First-principles data

InScN2 (indium scandium nitride) (space group P4/mmm)
functional: SCAN
formation energy: -1.01 eV per atom

In2AlPAs2 (space group Cm), at 4.5 GPa
functional: LDA
volume: 23.4 Å³ per atom

titanium nitride, -1.5% biaxial strain in the (001) plane
functional: GGA-PBE
density of states within about 0.2 eV of the Fermi level: 0.414 states/eV per atom
mean Fermi velocity: 7.113 10⁵ m/s
energy relative to the unstrained cell: 9.171 meV/atom
mean in-plane stress, positive in tension: -10.56 GPa

Ni3Au3Sn2 (space group R-3m)
functional: r2SCAN+rVV10
density of states within about 0.2 eV of the Fermi level: 0.448 states/eV per atom

intermetallic Ti2PdCu (space group Pmm2), on the lattice of Ti2PdAu
functional: GGA-PBEsol
density of states within about 0.2 eV of the Fermi level: 1.121 states/eV per atom
mean Fermi velocity: 2.414 10⁵ m/s

SnSi3O8 (space group C2)
functional: GGA-PBEsol
formation energy: -2.41 eV per atom

CsCl-type ruthenium aluminide
functional: GGA-PBE
density of states within about 0.2 eV of the Fermi level: 0.771 states/eV per atom
mean Fermi velocity: 5.673 10⁵ m/s

intermetallic PdFe (space group C2/m)
functional: optB86b-vdW
magnetic moment: 1.58 μB per atom
measured: PdFe (alloy, Fm-3m): saturation moment per atom = 1.685 μB (magnetic induction)

intermetallic Ti3Fe3Sn2 (space group P-6m2)
functional: GGA-PBEsol
magnetic moment: 0.58 μB per atom

Pb2TiTaO6 (lead titanium tantalum oxide) (space group P4/mmm), +1% uniaxial strain along [100], other dimensions held
functional: GGA-PBE
remark: doubtful
largest spin moment on one atom: 0.472 μB

intermetallic Fe5Co4Pt2Ni3 (space group P4mm), +1.5% uniaxial strain along [001]
functional: GGA-PBE
lattice constant a: 2.867 Å
lattice constant c: 20.59 Å
density: 10.61 g/cm³
mean distance to the nearest neighbour: 2.464 Å
shortest distance from Pt to its first shell of neighbours: 2.644 Å
longest distance from Pt to its first shell of neighbours: 3.058 Å

HfSSe (space group P3m1)
functional: PET-OMat-S+D3(BJ) (machine-learned potential)
volume: 22.9 Å³ per atom

MgSn3O4 (magnesium tin oxide) (space group Amm2)
functional: rev-vdW-DF2
lattice constant a: 3.894 Å
lattice constant b: 7.584 Å
lattice constant c: 9.657 Å
density: 5.175 g/cm³
mean distance to the nearest neighbour: 2.113 Å

HfTaW2Si4 (hafnium tantalum tungsten silicide) (space group Pmmm)
functional: GGA-PBEsol
density: 11.48 g/cm³
mean distance to the nearest neighbour: 2.561 Å
lattice constant a: 3.443 Å
lattice constant b: 4.605 Å
lattice constant c: 7.658 Å
mean distance from the W site to its 12 nearest neighbours: 2.813 Å

wurtzite boron phosphide (space group P6_3mc), +3% uniaxial strain along [11-20]
functional: LDA (VWN)
calculated smallest direct gap: 2.341 eV
measured: BP (F-43m): smallest direct gap = 4.25 eV (film, photo- and electroreflectance)

CdZnSn2O6 (cadmium zinc tin oxide) (space group R3)
functional: GGA-PBEsol
calculated smallest direct gap: 1.279 eV

HfSi5N8 (space group Pm), +3.6% biaxial strain in the (001) plane, other dimensions held
functional: GGA-PBEsol
mean distance to the nearest neighbour: 1.786 Å
shortest distance from N to its first shell of neighbours: 1.713 Å
longest distance from N to its first shell of neighbours: 1.846 Å

ZrVSe4 (zirconium vanadium selenide) (space group Pc)
functional: LAK
magnetic moment: 0.17 μB per atom

ZnRuP2 (zinc ruthenium phosphide) (space group R3m)
functional: PET-MAD-S 1.6 (machine-learned potential)
shear modulus (Hill average): 6.62 GPa
Young's modulus (Hill average): 19.43 GPa
elastic constant C11: 124.4 GPa
elastic constant C12: 107.4 GPa
elastic constant C13: 76.60 GPa
elastic constant C33: 115.1 GPa

iridium diselenide (space group P-3m1)
functional: rev-vdW-DF2
lowest optical phonon at the zone centre (negative if imaginary): 149.7 cm⁻¹

Ca2VSi2O8 (space group P4bm)
functional: r²SCAN
magnetic moment: 0.08 μB per atom

intermetallic GdAg3Al7 (space group R-3c)
functional: PBE+U
formation energy: -0.20 eV per atom

ScLuAl2O6 (scandium lutetium aluminum oxide) (space group P-3m1)
functional: GGA-PBE
hole mass (harmonic mean over directions): 1.127 m_e

HgBiO2 (mercury bismuth oxide) (space group R-3m)
functional: PBE+D3(BJ)
volume: 19.6 Å³ per atom

Al2GeSiO7 (space group Cm)
functional: GGA-PBE
calculated band gap: 3.49 eV

WHfV2O8 (tungsten hafnium vanadium oxide) (space group Cmmm)
functional: LDA
calculated band gap: 0.00 eV

chromium (space group I-43m)
functional: LDA
density of states within about 0.4 eV of the Fermi level: 1.250 states/eV per atom
largest spin moment on one atom: 0.000 μB
measured: Cr (Im-3m): ordered moment = 0.59 μB (for Cr)

calcite-type vanadium borate (space group R-3c)
functional: CHGNet 0.3.0 (machine-learned potential)
volume: 9.4 Å³ per atom
measured: volume = 8.64 Å³/atom (diffraction)

Sr2TlAsI2 (space group P-6m2), +1.5% biaxial strain in the (0001) plane
functional: PET-MAD-S 1.6 (machine-learned potential)
remark: without LO-TO splitting
highest zone-center phonon: 163 cm⁻¹

MnCdCu4Si2Se8 (space group Pm)
functional: HSE
magnetic moment: 0.31 μB per atom

Al4Sb3As (space group P3m1)
functional: PET-MAD-S 1.6 (machine-learned potential)
lowest optical phonon at the zone centre (negative if imaginary): 44.35 cm⁻¹

Fe3Co2NbO8 (iron cobalt niobium oxide) (space group C2)
functional: PBE+U
calculated gap between filled and empty bands at the mesh's k-points, which can be wider than the band gap (0 if under 0.1 eV): 1.40 eV